DFT results

GGA-PBEsol predicts that TaW3 (Pm-3n) ((110) biaxial strain, ε = +2%) has a calculated density of 18.14 g/cm³, a mean nearest-neighbour distance of 2.621 Å, a minimum first-shell coordination distance d_min of W of 2.543 Å, a maximum first-shell bond length around tungsten of 3.173 Å and a strain perpendicular to the (110) plane of -1.988 %.
GGA-PBE gives LaPdAl3 (I4mm) a calculated density of 5.246 g/cm³, a mean nearest-neighbour distance of 2.654 Å, a lattice constant a of 4.369 Å, a lattice parameter c of 10.82 Å and a mean distance between the palladium site and the 5 closest atoms of 2.514 Å.
GGA-PBE predicts that Ta2SnTiO8 (I-42m) has a calculated density of 7.624 g/cm³, a mean nearest-neighbour distance of 1.949 Å, a lattice constant a of 5.003 Å, a lattice parameter c of 11.42 Å and a mean distance between the tantalum site and the 4 closest atoms of 1.957 Å.
GGA-PBE gives TiCoAl2 (P3m1) a calculated density of 4.545 g/cm³, a mean nearest-neighbour distance of 2.564 Å, a lattice constant a of 2.863 Å, a lattice parameter c of 8.276 Å and a mean distance between the cobalt site and the 12 closest atoms of 2.674 Å.
rev-vdW-DF2 predicts that MgCuS2 (P4mm) has a calculated density of 3.081 g/cm³, a mean nearest-neighbour distance of 2.385 Å, a lattice constant a of 4.681 Å, a lattice parameter c of 11.21 Å and a mean distance between the sulfur site and the 4 closest atoms of 2.404 Å.
GGA-PBEsol gives HfNbSi2 (Pmmm) a calculated density of 8.409 g/cm³, a mean nearest-neighbour distance of 2.644 Å, a lattice constant a of 3.675 Å, a b of 3.803 Å, a lattice parameter c of 4.628 Å and a mean distance between the hafnium site and the 12 closest atoms of 2.865 Å.
r²SCAN predicts that NbZr2TiSi8 (Amm2) has a calculated density of 4.850 g/cm³, a mean nearest-neighbour distance of 2.531 Å, a lattice constant a of 7.260 Å, a b of 3.603 Å, a lattice parameter c of 14.34 Å and a mean distance between the niobium site and the 10 closest atoms of 2.710 Å.
LDA predicts that cubic WO3 (-1.6% strain applied along the [001] axis) has a calculated density of 7.193 g/cm³, a mean nearest-neighbour distance of 1.879 Å, a minimum first-shell coordination distance d_min of W of 1.863 Å, a maximum first-shell bond length around tungsten of 1.895 Å and an average transverse strain of 0.108 %. When unstrained WO3 (P21/c) is measured, the density is 7.27 g/cm³.
GGA-PBEsol predicts that Cd3SSe2 (I4/mmm) has a calculated density of 6.765 g/cm³, a mean nearest-neighbour distance of 2.735 Å, a lattice constant a of 3.937 Å, a lattice parameter c of 16.70 Å and a mean distance between the cadmium site and the 6 closest atoms of 2.784 Å.
GGA-PBEsol gives ordered NiSi0.25Ge0.75 (Pm) a calculated density of 7.799 g/cm³, a mean nearest-neighbour distance of 2.310 Å, a lattice constant a of 5.299 Å, a b of 3.395 Å, a lattice parameter c of 5.689 Å and a β (conventional cell) of 90.07 deg.
PBE+D3(BJ) predicts that InB5P6 (Amm2) has a calculated density of 2.916 g/cm³, a mean nearest-neighbour distance of 1.898 Å, a lattice constant a of 6.837 Å, a b of 3.297 Å, a lattice parameter c of 17.92 Å and a mean distance between the indium site and the 3 closest atoms of 2.281 Å.
PBE+D3(BJ) gives ReMo3Se8 (Imm2) a calculated density of 7.807 g/cm³, a mean nearest-neighbour distance of 2.520 Å, a lattice constant a of 3.254 Å, a b of 25.48 Å, a lattice parameter c of 5.675 Å and a mean distance between the rhenium site and the 6 closest atoms of 2.521 Å.
GGA-PBE gives ordered K0.5Rb0.5CuF3 (Fm-3m) a calculated density of 4.375 g/cm³, a mean nearest-neighbour distance of 2.225 Å, a lattice constant a of 8.219 Å and a mean distance between the copper site and the 6 closest atoms of 2.055 Å.
GGA-PBEsol predicts that Au3Sn2Cu2Al2 (P3m1) has a calculated density of 10.21 g/cm³, a mean nearest-neighbour distance of 2.615 Å, a lattice constant a of 4.250 Å, a lattice parameter c of 10.49 Å and a mean distance between the tin site and the 14 closest atoms of 3.403 Å.
GGA-PBEsol predicts that LiZrC4 (P-1) has a calculated density of 3.497 g/cm³, a mean nearest-neighbour distance of 1.597 Å, a lattice constant a of 3.498 Å, a b of 3.579 Å, a lattice parameter c of 6.092 Å and a mean distance between the lithium site and the 10 closest atoms of 2.556 Å.
GGA-PBEsol predicts that cubic double perovskite Sr2ZnWO6 has a calculated density of 6.913 g/cm³, a mean nearest-neighbour distance of 2.108 Å, a lattice constant a of 7.937 Å and a mean distance between the zinc site and the 6 closest atoms of 2.052 Å. In the lab, it shows a = 7.956 Å (diffraction).